Computed values

When CuAs2O4 (P42/mbc) is measured, the saturation moment per atom is 0.15 μB (tetragonal trippkeite (schafarzikite type), 1.85 K, SQUID magnetization). PBE0 predicts that CuAs2O4 [P42/mbc] has a total magnetic moment per atom of 0.14 μB/atom.
r2SCAN+rVV10 gives ordered ZrTe₁.₂₅S₀.₇₅ [#8] (remark: doubtful: it includes the strain energy of another functional's geometry) a ΔH_f of -1.34 eV/atom.
DFT-r2SCAN predicts that LaEuAg2Cu2Ge4 [C222] has a total magnetic moment per atom of 0.69 μB/atom.
PET-MAD-S 1.6+D3(BJ) (machine-learned potential) predicts that X2-Sc₂SiO₅ ((001) biaxial strain, ε_∥ = +1.5%, ε_⊥ = 0) has a strain energy E_s of 5.912 meV/atom and a mean in-plane normal stress in the tension-positive convention of 5.279 GPa.